Simulation summary

- cubic hafnium(IV) nitride, -2.4% uniaxial strain along [111]: DFT-PBEsol computed E_g^dir 1.035 eV; vs experiment: unstrained Hf3N4 (cubic (c-Hf3N4), I-43d): band gap = 1.8 eV
- Ag3VTe4 (P-43m): DFT (LDA) computed E_g^dir 0.475 eV
- C13H10N4Te5 (C2), +0.75% biaxial strain in the (010) plane: r2SCAN+D3(BJ) computed E_g^dir 1.499 eV
- ZnTiH6 (Fm-3m): PBEsol+U (remark: doubtful: the gap is so narrow that the bands may be crossed or inverted) computed E_g^dir 0.413 eV
- InAl2GaAs2Sb2 (Cm): B3LYP computed E_g^dir 1.372 eV, median energy of optical transitions 4.580 eV
- manganese selenide (P-3m1): r2SCAN+rVV10 computed E_g^dir 1.922 eV; vs experiment: MnSe (F-43m): band gap = 3.4 eV (film)
- MgPb2ZnSe4 (I-4): DFT-HSE06 computed E_g^dir 2.304 eV, reciprocal of the direction-averaged inverse hole effective mass 0.649 m_0
- C2As2F12N2Te4 (P21/c), at 8 GPa: HSE06+D3(BJ) (remark: doubtful: the cell isn't fully relaxed) computed E_g^dir 1.797 eV, reciprocal of the direction-averaged inverse hole effective mass 1.397 m_0